Calculated properties

AuPd3P8 (R-3), V(P)[0] (next to 1 Au, 1 P and 2 Pd), supercell size: 24 atoms, reference: pure elements by BEEF-vdW (remark: doubtful: it includes the strain energy of another functional's geometry) => energy of formation 1.03 eV
Ru3Pt4NiAl4 (Cm), Cu substituting for Pt (next to 3 Al and 5 Ru), 1 in 12 by TM => average DOS within approximately ±0.4 eV of the Fermi level 0.723 states/eV per atom
Sn4Ni4Ca3 (I-43m) by HSE06 => average DOS within approximately ±0.4 eV of the Fermi level 0.474 states/eV per atom
MgY3Pd2CuAl2 (Amm2), (010) surface, 6.2 Å film by PBEsol => workfunction 3.03 eV
LaAlWO6 (P312), (11-20) surface, 7.6 Å film by PBEsol => ionisation energy 6.68 eV
SrRbCl3 (Pnma) by PBEsol => Debye temperature from elastic constants 177.9 K
TaSrNO2 (I4cm) by DD-r2SCANH => calculated largest eigenvalue gap in the neighborhood of the Fermi level 3.318 eV, calculated highest occupied to lowest unoccupied eigenvalue gap 3.318 eV; vs expt.: TaSrNO2 (tetragonal perovskite, I4/mcm): band gap 2.1 eV (powder, diffuse reflectance)
NbHfCN (P3m1) by PET-MAD-S 1.6 (machine-learned potential) => G_VRH 165.4 GPa, Young's modulus (Voigt–Reuss–Hill average) 406.0 GPa, elastic stiffness c11 469.7 GPa, elastic stiffness c12 128.1 GPa, elastic stiffness c13 122.0 GPa, elastic stiffness c33 556.0 GPa
cubic perovskite URbO3, Tl(Rb), sublattice concentration 1/7 by LDA+U => net μ_spin per cell 7 Bohr magnetons, maximum local spin moment 0.855 Bohr magnetons
GaAl2As2Sb (Imm2), neutral Al-on-Sb antisite, 30-atom cell, from the pure elements by r2SCAN+D3(BJ)-ATM => energy of formation 2.62 eV
TiSiC2 (P63mc), vanadium replacing Ti, sublattice concentration 1/8 by r2SCAN => unit cell dimension a 3.173 Å, unit cell dimension c 10.65 Å, mean distance between the dopant and its 4 nearest neighbours 1.936 Å, relative variation of the volume per atom -0.913 %
Rh6Ca2B (Fm-3m) by HSE06 => calculated energy band gap 0.00 eV
Ru5Nb3B2 (P4/mbm), P(B), sublattice concentration 1/8 by r2SCAN+D3(BJ) (remark: doubtful) => substitution energy E_sub 0.62 eV
PtCoWTi (Pmmm), Ir(Pt), sublattice concentration 1/8 by r2SCAN+rVV10+SOC => average DOS within approximately ±0.4 eV of the Fermi level 0.821 states/eV per atom
W5Ti3 (C2/m), V(W)[0] (next to 2 Ti and 12 W), in the titanium-rich limit, using a cell of 24 atoms by PET-OMat-S (machine-learned potential) => energy of formation 4.15 eV
Mo4S2Te5Se (Pm) by r2SCAN+rVV10+SOC => electron effective mass m* 0.60 m0
BeBaPH (P3m1) by PBEsol (remark: without LO-TO splitting) => highest-frequency Γ mode without LO–TO splitting 1471 cm-1
AlAgCu2Ni (Pm) by MACE-MPA-0 (machine-learned potential) => transverse elastic wave velocity in the polycrystal 2.307 km/s, Debye temperature from elastic constants 322.6 K
tetragonal PbTiO3 (P4mm), Si substituting for O (1-fold site), 1 in 18 by MGGAC => net μ_spin per cell 2.002 Bohr magnetons, maximum local spin moment 0.400 Bohr magnetons
HgAg2SI2 (Cmc21) by vdW-DF3-opt2 (remark: doubtful: it includes the strain energy of another functional's geometry) => formation energy -0.36 eV/atom
Pt5Rh5Nb2(100) slab (C2/m), film 5.2 angstroms in thickness by HISS => calculated energy band gap 0.00 eV
Fr2NaAlCl6 (Fm-3m), (110) surface, 10.9 Å film by HSE06 => surface energy γ 0.20 J m-2
ZnAg4Ca5, (101) film, roughly 7 Å in thickness, a {510} face of the cubic parent, outermost silver substituted with copper by PBEsol => workfunction 3.22 eV
Sn3Cu2(0001) slab (P63/mmc), film 6.3 angstroms in thickness by r2SCAN+rVV10 => average DOS within approximately ±0.2 eV of the Fermi level 0.598 states/eV per atom
Cr2MgTe4 (Fd-3m), Cu(i)[0], 28-atom host supercell by PBEsol+DMFT => long-time d-shell moment in the paramagnet (maximum over sites) 3.567 Bohr magnetons, largest instantaneous d-electron local moment 3.746 Bohr magnetons
Ti2Pt3 (Cmcm) by PBEsol => mean atomic volume 15.3 A^3/atom
Mo5V2 (C2/m) by r2SCAN => min. internuclear distance 2.668 Å
copper(I) tetrabromoaluminate (C2) by evGW0@r2SCAN => calculated energy band gap 4.68 eV; vs expt.: CuAlBr4 (P-42c): optical gap 4.39 eV (powder, diffuse reflectance onset)
HfCu2 (P6/mmm), (10-11) surface, 20.1 Å film by r2SCAN+SOC (remark: doubtful: it includes the strain energy of another functional's geometry) => surface energy γ 1.79 J m-2
CaPdIn (P31m), neutral N interstitial, 27-atom cell, from the pure elements by HSE06 (remark: doubtful: it includes the strain energy of another functional's geometry) => energy of formation 0.82 eV
MgHgBeS3 (P3m1), (11-20) surface, 7.7 Å film by PBEsol+D3 => conduction band minimum below the vacuum level 3.91 eV
Mg3SSe2 (Immm), (100) surface, 3.8 Å film by LDA (remark: doubtful: it includes the strain energy of another functional's geometry) => surface energy γ 0.71 J m-2